| formula | symmetry | case | theory | remark | result | measured |
|---|---|---|---|---|---|---|
| Si2GeSn | R3m | +0.8% biaxial strain in the (0001) plane | r2SCAN-L | - | E_strained − E_unstrained 0.824 meV atom⁻¹; mean in-plane normal stress in the tension-positive convention 1.218 GPa | - |
| Pb5S3Se2 | R-3m | [0001] axis strained uniaxially by -1.5% | CAM-B3LYP | - | theoretical energy band gap 3.1 eV | - |
| Ba2SrIn2AsP3 | Cm | - | r²SCAN | - | lattice parameter a 16.47 Å; b 4.279 Å; unit-cell edge length c 7.805 Å; ρ_calc 4.855 g/cm3; average nearest-neighbor distance 2.797 Å; ∠(a, c) of the conventional cell 109.1 ° | - |
| Sr2SeF2 | I4/mmm | - | PBEsol | without LO-TO splitting | ω_max(Γ) 318 cm⁻¹ | - |
| cesium magnesium iodide | P63/mmc | - | HSE06 | - | theoretical Eg (direct) 4.122 eV | band gap 4.8 eV (CsNiCl3 type, approximate value) |
| TaPt6Al | P4/mmm | - | r2SCAN-L | - | E_form -0.7 eV atom⁻¹ | - |
| Ba2IrNiO6 (barium iridium nickel oxide) | I4/mmm | same cell size and shape as Sr2IrNiO6 | SevenNet-0 (machine-learned potential) | without LO-TO splitting | ω_max(Γ) 725 cm⁻¹ | - |
| Zr2Au3 | P4/nmm | - | r2SCAN+SOC | - | average volume per atom 19 Å^3/atom | - |
| Nb6NiGa | Pm-3 | - | PET-OMat-S (machine-learned potential) | - | longitudinal wave speed cL in a polycrystal 5.420 km s⁻¹; vt (polycrystal) 2.734 km s⁻¹; Debye temperature from elastic constants 354.5 K | - |
| Pt2Zn2Si | P-3m1 | on the lattice of Pt2Zn2Ge | HSE06 | - | density of states within about 0.2 eV of the Fermi energy 0.281 states/eV per atom | - |
| GeSi5C5Sn | P3m1 | -0.8% biaxial strain in the (0001) plane | r²SCAN | - | density of states within about 0.4 eV of the Fermi energy 0.106 states/eV per atom; E_strained − E_unstrained 2.077 meV atom⁻¹; mean in-plane normal stress in the tension-positive convention -3.234 GPa | - |
| ScGaAl intermetallic | P-6m2 | - | PBEsol | - | incompressibility 91 GPa | - |
| Al2TeSeAt2 | P-1 | - | LDA | doubtful | me* 0.37 m_e | - |
| Co4Ni4AsP3 | I4mm | under 2.5 GPa | r2SCAN-L | - | density of states within about 0.4 eV of the Fermi energy 0.386 states/eV per atom | - |
| Li2AlGaI8 | C2 | +1.5% uniaxial strain along [001] | SevenNet-l3i5 (machine-learned potential) | - | average volume per atom 45 Å^3/atom | - |
| YNi2Zn3 intermetallic | P6/mmm | - | r²SCAN | - | average volume per atom 15 Å^3/atom | - |
| germanium diselenide | C2221 | - | r2SCAN-L | - | average volume per atom 31 Å^3/atom | - |
| MgGeAs2 | Pna21 | - | PBEsol | doubtful | static dielectric constant ε0 14 | - |
| Be5Se2Te3 | I-4m2 | - | HSE06 | - | average volume per atom 20 Å^3/atom | - |
| Rb3KH4 | Pm-3m | - | PET-OMAD-S (machine-learned potential) | - | incompressibility 10 GPa | - |
| dimolybdenum carbide | R-3m | - | PBEsol+DMFT | - | theoretical energy band gap 0.0 eV | Mo2C (hexagonal, L'3 type, P63/mmc): band gap 0 eV (a metal, no gap) |
| CuIn4AlTe8 | P-42m | - | LDA | - | average volume per atom 32 Å^3/atom | - |
| CsAuH2 (cesium gold hydride) | R-3m | - | DSH | - | theoretical energy band gap 5.8 eV | - |
| WMo3Se4Te4 | P3m1 | [1-100]–[11-20] shear strain: +1.12% | rVV10 | - | E_strained − E_unstrained 0.492 meV atom⁻¹; shear stress 0.590 GPa | - |
| V2GaC (vanadium gallium carbide) | R3m | same cell size and shape as Ta2GaC | PBEsol | - | resistivity–mean free path product in the basal plane 12.06 10⁻¹⁶ Ω m²; (ρλ)_c 28.07 10⁻¹⁶ Ω m² | - |
| SrZnGaGe2 | I-4m2 | on the lattice of SrMgGaGe2 | PBEsol | - | average nearest-neighbor distance 2.792 Å; average of the 8 shortest interatomic distances from the Zn site 2.848 Å | - |
| zinc-blende SrO | F-43m | - | SevenNet-0 (machine-learned potential) | - | E_form -2.6 eV atom⁻¹ | SrO (Fm-3m): formation enthalpy -592 kJ/mol (298 K) |
| BaSi2 | P4332 | +1.5% uniaxial strain along [001] | SevenNet-l3i5 (machine-learned potential) | without LO-TO splitting | ω_max(Γ) 236 cm⁻¹ | BaSi2 (orthorhombic, Pnma): highest zone-centre phonon 486 cm⁻¹ (film, Raman microscopy) |
| AgNi2VS4 (silver nickel vanadium sulfide) | P-42m | [110] axis strained uniaxially by +2.4% | r²SCAN | without LO-TO splitting | ω_max(Γ) 443 cm⁻¹ | - |
| Zr2Pd3Ag intermetallic | P4mm | - | PBEsol | - | average volume per atom 17 Å^3/atom | - |
| B20 MnSi | P213 | +2.25% biaxial strain in the (001) plane | r²SCAN | without LO-TO splitting | ω_max(Γ) 426 cm⁻¹ | unstrained MnSi (P213): highest zone-centre phonon 452 cm⁻¹ (single crystal, 17 K, Raman scattering) |
| LaCu2BiO2Se2 | P4mm | +1% biaxial strain in the (100) plane | r²SCAN | - | lowest ω_opt(Γ) (< 0 if imaginary) 35.36 cm⁻¹ | - |